Computed values

Calculations on Al₈LaZn₃ (space group P3m1, trigonal) with DFT (PBEsol) yield a density of states within about 0.4 eV of the Fermi level of 0.449 states/eV per atom.
With rev-vdW-DF2, we obtain for BSe (space group R-3m) (remark: doubtful: two programs disagree under rev-vdW-DF2) a lattice thermal conductivity along the c axis at 300 K of 3.093 W/(m K).
Calculations on W₃ZrB₄ (space group Pmm2, orthorhombic) with PET-OMAD-S (machine-learned potential) yield a bulk modulus of 268 GPa.
Calculations on hexagonal beta-CuCNS ((101̄0) biaxial strain, ε = -0.5%) with HSE06 hybrid DFT yield a calculated band gap of 3.24 eV. As measured, unstrained CuCNS (P63mc) has a band gap of 3.6 eV.
Calculations on Al₂ScF₉ (space group P3̄m1, trigonal) with DFT (PBEsol) yield a formation energy of -3.69 eV/atom.
Calculations on Sr₂LiAsO (space group P4/mmm, tetragonal) with r2SCAN meta-GGA yield a formation energy of -1.88 eV/atom.
With r2SCAN50, we obtain for chalcopyrite BeSiAs2 (space group I-42d) a calculated smallest direct gap of 3.702 eV.
With DD-r2SCANH, we obtain for Ag2InBS4 (space group I-4) a calculated smallest direct gap of 2.649 eV.
With MGGAC, we obtain for TaAlCaSrO₆ (space group F4̄3m, cubic) a mean electron effective mass of 0.84 m_e.
With PET-OMAD-S (machine-learned potential), we obtain for KBr₂Cl (space group R3̄m, rhombohedral) an elastic constant C11 of 10.88 GPa, an elastic constant C12 of 10.20 GPa, an elastic constant C13 of 8.24 GPa, an elastic constant C33 of 18.99 GPa, an elastic constant C44 of 0.05 GPa and a highest zone-centre vibration of the computed cell of 211.2 cm⁻¹.
With MACE-MPA-0 (machine-learned potential), we obtain for TiPt5P (space group P4/mmm) (+1.5% shear strain between [110] and [001]) an energy relative to the unstrained cell of 0.540 meV/atom and a shear stress of 0.748 GPa.
Calculations on YScAlN3 (space group P3m1) with GW (G₀W₀@PBE) yield a calculated band gap of 1.03 eV.
Calculations on Ga₃Ir₃TiHf₂Mg₃ (space group Imm2, orthorhombic) with MS2 yield a calculated smallest direct gap of 1.122 eV.
Calculations on Ga3Al2N4Sb (space group R3m) with r2SCAN meta-GGA yield a volume of 14.2 Å³/atom.
With optB88-vdW, we obtain for AuPdPt₁₀ (space group C2/m, monoclinic) (remark: doubtful: it includes the strain energy of another functional's geometry) a formation energy of 0.04 eV/atom.
With PET-OMat-S (machine-learned potential), we obtain for In₂Ru₂LaB (space group P4/mmm, tetragonal) a lowest optical phonon at the zone centre (negative if imaginary) of 66.74 cm⁻¹.